DFT results

r²SCAN+rVV10 predicts that cubic perovskite VCaO3 (remark: doubtful: the smearing may have much effect on the result) has a magnetic moment of 0.19 μB per atom. MEAM (force field) predicts that hexagonal NiCoCr6 (P-6m2) has a bulk modulus of 188 GPa. In experiments on NdRbO2 (R-3m), the volume is 18.70 Å³/atom (diffraction). DFT (PBEsol) gives rhombohedral NdRbO2 (R-3m) a volume of 17.9 Å³ per atom. rVV10 gives GaBi4Se7 (P-3m1) a formation energy of -0.36 eV per atom. HSE06@PBE gives monoclinic LaCN2Cl (P21/m) a computed smallest direct gap of 5.751 eV. DFT (r2SCAN) gives Mo3PtB4 (Pmmm) (+1.5% uniaxial strain along [100], other dimensions held) a density of states within about 0.2 eV of the Fermi level of 0.462 states/eV per atom, an energy relative to the unstrained cell of 3.235 meV/atom and a uniaxial stress, positive in tension of 6.752 GPa. hybrid DFT (HSE06) gives hexagonal SnGa5Ba5 (P-6m2) ((0001) in-plane biaxial strain of +3.6%) (remark: doubtful) an energy relative to the unstrained cell of 9.861 meV/atom. HSE06+D3(BJ) predicts that triclinic C14N2H6SeS (P1) has a volume of 11.4 Å³ per atom. PBEsol+SOC gives hexagonal AlCr2Ta2C3 (P63/mmc) ((0001) in-plane biaxial strain of +1%) a density of states within about 0.4 eV of the Fermi level of 0.477 states/eV per atom, a largest spin moment on one atom of 1.053 μB and a largest orbital moment on one atom, in size of 0.001 μB. hybrid DFT (HSE06) predicts that K2PdHg2Cl8 (C2/m) has a density of 3.786 g/cm³, a mean distance to the nearest neighbour of 2.467 Å, a lattice constant a of 11.36 Å, a lattice constant b of 6.916 Å, a lattice constant c of 10.12 Å and a β of the conventional cell of 106.4 °. mBEEF gives rhombohedral InTiBr6 (R-3) a computed band gap of 0.00 eV. RPA@r²SCAN predicts that monoclinic Au2VNb3 (C2/m) has an energy relative to the Amm2 order of -1.761 meV/atom.